First-principles data

HSE06 hybrid DFT run on NaCrTc2O6 (Cm) finished: formation energy = -1.79 eV per atom
HSEsol run on CdIn2Te4 (I-42m) finished: formation energy = -0.47 eV per atom
r²SCAN+rVV10 run on KTl3Br4 (Pm-3m) finished: formation energy = -1.19 eV per atom
r²SCAN+U+rVV10 run on F4Fe (P4_2/mnm) finished: formation energy = -2.04 eV per atom
r2SCAN meta-GGA run on CaAuAs (P63/mmc) finished: formation energy = -0.99 eV per atom
r2SCAN meta-GGA run on tetragonal F2HK finished: formation energy = -2.43 eV per atom; vs lab value: formation enthalpy -927.8 kJ/mol, or -2.404 eV/atom (298.15 K, evaluated thermochemical table)
r²SCAN+rVV10 run on scheelite O4RbRu finished: formation energy = -1.23 eV per atom
r²SCAN+U run on BMnO5Sr2 (Ima2) finished: formation energy = -2.84 eV per atom
HSEsol run on AgK2S4Ta (Fddd) finished: formation energy = -1.13 eV per atom
r²SCAN+U+rVV10 run on Co2MnO4Zn (Pmn2_1) finished: formation energy = -1.50 eV per atom
r2SCAN meta-GGA run on Ca2O6RuTi (P2_1/c) finished: formation energy = -2.76 eV per atom
HSE06 hybrid DFT run on kesterite Cu2Se4SnZn (I-4) finished: formation energy = -0.53 eV per atom; vs lab value: formation enthalpy -392 kJ/mol (calorimetry of direct synthesis from the elements)
r²SCAN+U run on BaFe2O3 (Imm2) finished: formation energy = -1.95 eV per atom
r²SCAN+rVV10 run on F6HfRb2 (Fm-3m) finished: formation energy = -3.68 eV per atom
r²SCAN+rVV10 run on Fe4OS3 (P4mm) finished: formation energy = -0.62 eV per atom
r2SCAN meta-GGA run on PSb3Zr5 (P6_3/mcm) finished: formation energy = -1.01 eV per atom
r2SCAN meta-GGA run on NaTl (Cmcm) finished: formation energy = -0.12 eV per atom; vs lab value: NaTl (B32, Fd-3m): formation enthalpy -37.6 kJ/mol
r2SCAN meta-GGA run on Al3Tc2 (P-3m1) finished: formation energy = -0.18 eV per atom
r2SCAN meta-GGA run on LuRhO3 (R-3), no spin finished: formation energy = -2.28 eV per atom; vs lab value: LuRhO3 (Pnma): formation enthalpy -1180 kJ/mol (at 298 K, by a solid-electrolyte electrochemical cell)
r²SCAN+rVV10 run on pyrochlore O7V2Y2 finished: formation energy = -3.31 eV per atom
r2SCAN meta-GGA run on Fe7Ge (Im-3m) finished: formation energy = -0.05 eV per atom
r2SCAN meta-GGA run on Ba2NbO6Tl (Fm-3m) finished: formation energy = -2.60 eV per atom
r2SCAN meta-GGA run on Rb2LiYP2 (P-4m2) finished: formation energy = -0.94 eV per atom
DFT (PBE) run on BrF5Mg (Imma) finished: formation energy = -2.00 eV per atom